Simulation summary

formula & symmetry & functional & formation energy [eV per atom] & lab value \\
\hline
MnFeAs & No. 216 & GGA-PBE & -0.1 & - \\
NaTiO(PO4) & C2/c & r²SCAN & -2.8 & - \\
ZrSnSe2S2 & P-3m1 & r²SCAN+rVV10 & -1.1 & - \\
Cd7In2Te10 & No. 5 & r²SCAN+rVV10 & -0.5 & - \\
CdZn(SCN)4 & No. 2 & r²SCAN & 0.1 & - \\
Li2PdCu & No. 225 & GGA-PBEsol & -0.2 & - \\
Hg2SiF6 & No. 156 & r²SCAN & -2.5 & - \\
BeWN2 & No. 187 & r²SCAN & -0.7 & - \\
Y2RhIn & No. 123 & r²SCAN & -0.7 & - \\
AuGaCl4 & No. 63 & r²SCAN+rVV10 & -1.0 & - \\
rock salt CsH & No. 225 & r²SCAN & -0.3 & formation enthalpy -54.2 kJ/mol (at 298 K, from a table of recommended values) \\
ScSnCl4F & No. 5 & r²SCAN+rVV10 & -2.3 & - \\
scheelite-type AgReO4 & - & r²SCAN & -1.4 & formation enthalpy -176 kcal/mol (298 K) \\
AgRhS2 & R-3m & r²SCAN & -0.5 & - \\
IrCuGaAl & No. 67 & r²SCAN & -0.6 & - \\
MgRh4Al3 & No. 229 & GGA-PBEsol & -1.0 & - \\